Computed values

With HSE06, we obtain for beta-AgAlO₂ (+4.5% uniaxial strain along [001]) a calculated bandgap of 2.41 eV. In experiments on unstrained AgAlO2 (Pna21), the band gap is 2.95 eV (powder).

With PBEsol, we obtain for CaBr₂ in Fm3̄m a bulk modulus K of 36 GPa.

With HSEsol, we obtain for Sc₃AsS₂ in Immm (remark: without LO-TO splitting) a maximum zone-center phonon frequency (no LO-TO splitting) of 325 cm^-1.

With PBEsol, we obtain for Sc3O in P6322 a lowest zone-center optical phonon frequency (negative if imaginary) of 149.1 cm^-1, a phonon-limited basal-plane resistivity at room temperature of 162.7 μΩ-cm, a phonon contribution to the c-axis resistivity at room temperature of 41.57 μΩ-cm, a λ of 0.527 and a conduction-electron mean free path at room temperature of 1.672 nm.

Calculations on rhombohedral Se in R-3 (at 6 GPa) with HSE06+D3 yield a calculated bandgap of 1.71 eV. Experiment gives Se (rhombohedral (Se6 rings), R-3) at ambient pressure a band gap of 1.9 eV.

With TASK, we obtain for BaSrMgMoO₆ in F4̄3m (at 10 GPa) a calculated E_g^dir of 2.990 eV.

Calculations on Na3InI2Cl4 in P-1 with PBEsol yield a lowest zone-center optical phonon frequency (negative if imaginary) of 37.31 cm^-1.

With PBEsol, we obtain for Ba₂AgCu in R3m (-3% biaxial strain in the (11-20) plane, other dimensions held) a lowest zone-center optical phonon frequency (negative if imaginary) of 49.63 cm^-1.